Li3Fe4SnO8 (P-1) by PBE+U => largest on-site spin moment 4.240 Bohr magnetons
Cd4MnO5 (C2/m) by r²SCAN => largest on-site spin moment 4.520 Bohr magnetons
TiBiFe2O6 (R3) by HSE06 (remark: not the ground state) => largest on-site spin moment 3.967 Bohr magnetons
Mn3S2Se (I-4m2), -1.2% biaxial strain in the (001) plane by PBE (remark: not the ground state) => largest on-site spin moment 4.354 Bohr magnetons, strain energy per atom 1.090 meV per atom, mean biaxial stress (tension positive) -0.510 GPa
YMn4Cu3O12 (Im-3) by r²SCAN => largest on-site spin moment 3.350 Bohr magnetons
Cu2FeGeS4 (Fmm2), +1.5% shear strain between [010] and [001] by PBE => largest on-site spin moment 3.091 Bohr magnetons, strain energy per atom 0.555 meV per atom, τ 0.628 GPa; vs lab value: Cu2FeGeS4 (I-42m): ordered moment 3.5 μB (for Fe, give or take 0.3, at 4.2 K, by neutron diffraction, on a powder)
CrNiAs (P-62m) by LDA => largest on-site spin moment 2.985 Bohr magnetons; vs lab value: ordered moment 1.25 μB (powder, for Cr, neutron diffraction)
Sr2TiMnO6 (P4/mmm), at 12 GPa by HSE06 (remark: not the ground state) => largest on-site spin moment 2.722 Bohr magnetons
Mg3CoF8 (Cmmm), +2% biaxial strain in the (100) plane by PBEsol => largest on-site spin moment 2.687 Bohr magnetons, mean biaxial stress (tension positive) 4.669 GPa
FeTi2As2O10 (P21/c) by PBE+U => largest on-site spin moment 3.750 Bohr magnetons
SrGd2FeS5 (I4/mcm) by PBE+U => largest on-site spin moment 6.880 Bohr magnetons
TiW2NbO8 (Pmmm), on the lattice of TiV2NbO8 by PBE (remark: doubtful) => largest on-site spin moment 0.000 Bohr magnetons
Mn2ZrTiO6 (R3), +1.5% uniaxial strain along [1-100] by PBEsol => largest on-site spin moment 3.958 Bohr magnetons, strain energy per atom 1.306 meV per atom, axial stress under uniaxial loading (tensile positive) 2.529 GPa
CdMnSeTe (R3m), +1% uniaxial strain along [0001] by LDA (remark: not the ground state) => largest on-site spin moment 4.719 Bohr magnetons, strain energy per atom 0.470 meV per atom, axial stress under uniaxial loading (tensile positive) 0.535 GPa
FeTiO3 (R3c) by SCAN => largest on-site spin moment 3.647 Bohr magnetons; vs lab value: FeTiO3 (R-3): ordered moment 4 μB (for Fe, approximate, neutron diffraction)
LiV3Mn2O8 (C2/m) by PBE+U => largest on-site spin moment 4.550 Bohr magnetons
LiMn4O8 (R-3m), +2% uniaxial strain along [0001], other dimensions held by PBEsol => largest on-site spin moment 2.314 Bohr magnetons, strain energy per atom 0.694 meV per atom, axial stress under uniaxial loading (tensile positive) 0.682 GPa
orthorhombic CrVO4 (Cmcm), -0.5% uniaxial strain along [001] by PW91 => largest on-site spin moment 2.909 Bohr magnetons; vs lab value: unstrained CrVO4 (Cmcm): ordered moment 2.1 μB (powder, for Cr, 4.2 K, low-resolution neutron diffraction)
FeSb2F12 (I-42d) by r²SCAN => largest on-site spin moment 3.740 Bohr magnetons
Ag8Cu3Cr2O10 (Cm) by PBE+U => largest on-site spin moment 3.440 Bohr magnetons
Hf3VS8 (P-3m1) by LDA => largest on-site spin moment 1.112 Bohr magnetons
La2CrAlO6 (R-3) by PBEsol => largest on-site spin moment 2.583 Bohr magnetons, harmonic average of the effective mass of holes over crystal directions 2.681 m0
NiCl2 (P-3m1) by HSEsol => largest on-site spin moment 1.617 Bohr magnetons; vs lab value: NiCl2 (R-3m): ordered moment 2.11 μB (for Ni)
CsCuCrF6 (C2/c) by r²SCAN => largest on-site spin moment 2.850 Bohr magnetons